Calculated properties

[SevenNet-0 (machine-learned potential)] Ir2Co3 (C2/m): average volume per atom = 12 Å³/atom
[DFT-PBE] GeSi2N4 (P21/m): average volume per atom = 11 Å³/atom
[PET-OMat-S (machine-learned potential)] FeCoNi (I4mm): average volume per atom = 11 Å³/atom
[DFT-PBEsol] LaSiGeTaO8 (I-4m2): average volume per atom = 12 Å³/atom
[PET-OMAD-S (machine-learned potential)] chalcopyrite lithium indium diselenide: average volume per atom = 26 Å³/atom
[DFT-PBEsol] Pb2ZrTiO6 (Amm2): average volume per atom = 13 Å³/atom
[MACE-MPA-0 (machine-learned potential)] tungsten: average volume per atom = 16 Å³/atom [expt.: volume 15.85 Å³/atom (298 K, diffraction)]
[PET-MAD-S 1.6 (machine-learned potential)] ordered Ge0.2Si0.8C (R3m): average volume per atom = 11 Å³/atom
[DFT-PBEsol] SrCaHfSnO6 (I-4): average volume per atom = 13 Å³/atom
[MACE-MPA-0 (machine-learned potential)] La2OS2 (P21/c): average volume per atom = 23 Å³/atom
[SevenNet-l3i5 (machine-learned potential)] LiSbO3 (R-3): average volume per atom = 12 Å³/atom [expt.: LiSbO3 (Pnna): volume 10.78 Å³/atom (diffraction)]
[DFT-PBEsol] Li2Au5 (C2/m): average volume per atom = 16 Å³/atom
[PET-MAD-S 1.6 (machine-learned potential)] ordered InSb0.25As0.75 (P-43m): average volume per atom = 30 Å³/atom
[DFT (LDA)] AlBNP (P-6m2): average volume per atom = 14 Å³/atom
[AM05] ordered Ti2Sn0.5Ge0.5O6 (C222): average volume per atom = 20 Å³/atom
[PET-MAD-S 1.6+D3(BJ) (machine-learned potential)] ordered Mg0.25Zn0.75F2 (Immm): average volume per atom = 11 Å³/atom
[DFT-PBEsol] yttrium oxytelluride (I4/mmm): average volume per atom = 19 Å³/atom
[MACE-MPA-0 (machine-learned potential)] ordered Ge0.5Si0.5O2 (P-421m): average volume per atom = 9 Å³/atom
[PBE+D4] Cd2ZnSTe2 (Imm2): average volume per atom = 29 Å³/atom
[DFT-PBE] Au3Cu2BiIn2Sn (P3m1): average volume per atom = 23 Å³/atom
[DFT-PBEsol] cristobalite-like germanium diselenide (I-42d): average volume per atom = 27 Å³/atom
[SevenNet-0+D3(BJ) (machine-learned potential)] YScTaNbO8 (P2): average volume per atom = 12 Å³/atom
[DFT-PBE] ordered BaZr0.5Ti0.5O3 (P4/mmm): average volume per atom = 14 Å³/atom
[SevenNet-0 (machine-learned potential)] A-type Y2O3 (P-3m1): average volume per atom = 14 Å³/atom [expt.: Y2O3 (Ia-3): volume 14.91 Å³/atom (diffraction)]